Simulation summary

At the RPBE level, rhombohedral Ag₆BiSbSe₆ [#146] (applied [112̄0]–[11̄00] shear of +4.5%) shows a calculated Eg^dir of 1.116 eV.
According to PET-OMat-S+D3(BJ) (machine-learned potential), InGa4As5 [Imm2] (+2% biaxial strain in the (001) plane, other dimensions held) has an E_strain of 7.959 meV/atom and an average in-plane normal stress (+ tensile, − compressive) of 2.557 GPa.
At the PBEsol level, hexagonal GaNi₆Si₂ [#189] shows an average volume per atom of 11 Å^3/atom.
According to r²SCAN, trigonal Cd₃SSeTe [#156] (+3% biaxial (0001) strain at constant perpendicular cell length) has an average nearest-neighbor distance ⟨dNN⟩ of 2.680 Å, a shortest Se–neighbor distance in the first coordination shell of 2.691 Å and a longest Se bond length in the first coordination shell of 2.731 Å.
At the RPBE level, tetragonal CdCu₃Mg₂Sb₄ [#111] shows a calculated band gap of 0.0 eV.
According to PBEsol, hexagonal RhRu₉ [#187] has an average volume per atom of 13 Å^3/atom.
According to PBE, trigonal ordered Mg₀.₂₅Cd₀.₂₅Zn₀.₅Se [#156] (constrained to the MgCdZn₂S₄ lattice) has a directionally averaged hole effective mass (harmonic mean) of 0.373 m_e.
According to PBE, orthorhombic Ni₃Pd₃Sn₂ [#25] has a N(E) within ~0.2 eV of EF of 0.623 states/eV per atom.
At the PBE level, hexagonal lithium iodide (ε_biax = -0.75% in the (0001) plane) shows a calculated band gap of 4.5 eV. In the lab, LiI (P63mc) shows an optical gap of 6.12 eV (film, exciton spectrum).
According to PBE, orthorhombic ReW [#65] (ε_biax = +2% in the (100) plane) (remark: doubtful: differences from other cells or methods may come from unequal k-meshes, smearings or other settings; without LO-TO splitting) has a highest phonon wavenumber at q = 0 (without LO–TO splitting) of 189 cm-1.
According to LDA, monoclinic AlO₆RuSb₂ [#12] (at 6 gigapascals) has a N(E) within ~0.2 eV of EF of 0.377 states/eV per atom.
At the MACE-MPA-0 (machine-learned potential) level, MgPb [Pmma] (+1.5% biaxial strain in the (001) plane) (remark: doubtful) shows an E_strain of 1.106 meV/atom and an average in-plane normal stress (+ tensile, − compressive) of 0.436 GPa.
At the PBEsol level, BaAlGeH [P3m1] shows an average volume per atom of 21 Å^3/atom. Experimentally, it has a volume of 21.32 Å³/atom (300 K, diffraction).
At the PBEsol level, monoclinic Ge₂LaO₆Ta [#12] shows a ⟨d⟩ from the Ge site to its 4 NNs of 2.165 Å.
According to PBE, hexagonal ordered Sr₀.₅Ca₀.₅O [#187] (+2% axial strain in the [11̄00] direction) (remark: doubtful) has an electron band mass of 0.76 m_e.
According to PW91, rhombohedral LaO₁₂Sb₅ [#166] (ε_biax = +2.4% in the (0001) plane) has an average volume per atom of 15 Å^3/atom. In the lab, unstrained LaO12Sb5 (R-3m) shows a volume of 13.96 Å³/atom (293 K, diffraction).
According to GW (G₀W₀@PBE), rhombohedral sodium hydrogen fluoride [#166] (-3.6% axial strain in the [0001] direction) has a calculated band gap of 11.3 eV.
At the PBE level, rutile magnesium difluoride (ε_biax = +1.5% in the (001) plane) shows a unit-cell edge length a of 4.754 Å, a c of 3.058 Å, a density of 2.994 g cm⁻³, an average nearest-neighbor distance ⟨dNN⟩ of 2.020 Å, a shortest F–neighbor distance in the first coordination shell of 2.020 Å and a longest F bond length in the first coordination shell of 2.042 Å. Experiment gives unstrained MgF2 (rutile, P42/mnm) a = 4.64, c = 3.06 Å. Experiment gives unstrained MgF2 (tetragonal, P42/mnm) a density of 3.177 g/cm³ (single crystal, 298 K).
At the PBEsol level, monoclinic AgAu₃Pd₂ [#12] (ε_biax = +0.5% in the (001) plane) shows an average volume per atom of 16 Å^3/atom.
According to PET-MAD-S 1.6 (machine-learned potential), 27R-carborundum [#160] (+0.8% axial strain in the [112̄0] direction) has an E_strain of 0.866 meV/atom and a uniaxial stress (+ tensile, − compressive) of 3.345 GPa.
At the PBE level, an isolated sheet of ordered W₀.₅Mo₀.₅Te₂ shows a formation energy per atom of -0.2 eV atom⁻¹.
According to revPBE, an isolated sheet of SSeW has an electron band mass of 0.35 m_e.
According to rSCAN, rhombohedral BaHfO₆Ti₂ [#155] (at 6 gigapascals) has a N(E) within ~0.2 eV of EF of 0.312 states/eV per atom, a near-EF spin polarization of 73.63 % and a max. atomic spin moment ms of 0.539 μB.
At the PBE level, rhombohedral perovskite AlBiO₃ shows a formation energy per atom of -2.0 eV atom⁻¹.
According to LDA, tetragonal ordered SrZr₀.₅Hf₀.₅O₃ [#124] (remark: doubtful) has a directionally averaged hole effective mass (harmonic mean) of 2.442 m_e.
At the HSE06@PBE level, ilmenite-type LiNbO3 [R-3] shows a calculated Eg^dir of 5.860 eV. Measurements on LiNbO3 (R3c) find a smallest direct gap of 4.12 eV (optical absorption).
At the PET-OMAD-S (machine-learned potential) level, S3MoO12 [R-3] shows a bulk elastic modulus of 86 GPa.
According to PET-OMat-S (machine-learned potential), W2PtNi [Pmmm] (+1.5% biaxial strain in the (001) plane, other dimensions held) has a lowest optical phonon frequency at Γ (imaginary shown as negative) of 66.89 cm-1.
According to EAM (force field), cubic NiTa₂ [#225] (+1.6% axial strain in the [001] direction) has an average volume per atom of 17 Å^3/atom. In experiments on unstrained NiTa2 (I4/mcm), the volume is 15.55 Å³/atom (diffraction).
At the r²SCAN level, monoclinic Ni₃PdSi₄ [#6] (+1.2% axial strain in the [001] direction) shows a longest Ni bond length in the first coordination shell of 2.792 Å and an avg. transverse strain εT of -0.402 %.
At the r²SCAN level, HgSnCO [R3m] shows a lowest optical phonon frequency at Γ (imaginary shown as negative) of 33.10 cm-1.
According to PBE, MnAl [Pm-3m] (remark: not the ground state) has a max. atomic spin moment ms of 2.315 μB. As measured, MnAl (τ, P4/mmm) has an ordered moment of 1.94 μB (for Mn).